Simulation summary

Compound & Space group & observed & Method & Result \\
\hline
Ba3PtS5 & P63/mcm & - & HSE06 & calculated least direct gap 0.99 eV \\
orthorhombic NaLiSe & Pnma & - & HSE06 & calculated least direct gap 3.49 eV \\
orthorhombic Cu$_{2}$SiH$_{2}$S$_{4}$ & Fmm2 & - & HSEsol & calculated least direct gap 3.09 eV; density 3.29 g/cm³ \\
rhombohedral Mg$_{5}$I$_{2}$O$_{12}$ & R$\bar{3}$ & - & HSE06 & calculated least direct gap 4.05 eV \\
B1 Lu1 Mg1 O4 & #12 & - & PBE & calculated least direct gap 3.74 eV \\
monoclinic K$_{4}$MnO$_{3}$I$_{2}$ & P2$_{1}$/m & - & r2SCAN+rVV10 & calculated least direct gap 2.71 eV \\
triclinic PdSiBr$_{7}$ & P$\bar{1}$ & - & HSE06 & calculated least direct gap 1.52 eV \\
tetragonal MgGa$_{2}$Se$_{4}$ & I$\bar{4}$ & band gap 2.96 eV (defect chalcopyrite-like, tetragonal, powder, 300 K, UV-Vis-NIR diffuse reflectance) & HSEsol & calculated least direct gap 2.91 eV; density 4.58 g/cm³; energy above competing phases -10 meV/atom \\
monoclinic Lu$_{2}$O$_{3}$ & - & Lu2O3 (cubic, Ia-3): band gap 5.8 eV & r2SCAN & calculated least direct gap 4.57 eV \\
CeSnCl6 & P-31c & - & HSE06 & calculated least direct gap 1.32 eV \\
orthorhombic K$_{2}$CrSe$_{2}$ & Immm & - & HSE06 & calculated least direct gap 2.61 eV \\
rhombohedral NaSbSe$_{2}$ & R$\bar{3}$m & NaSbSe2 (Fm-3m): band gap 1.3 eV (298 K, approximate) & HSE06 & calculated least direct gap 1.38 eV \\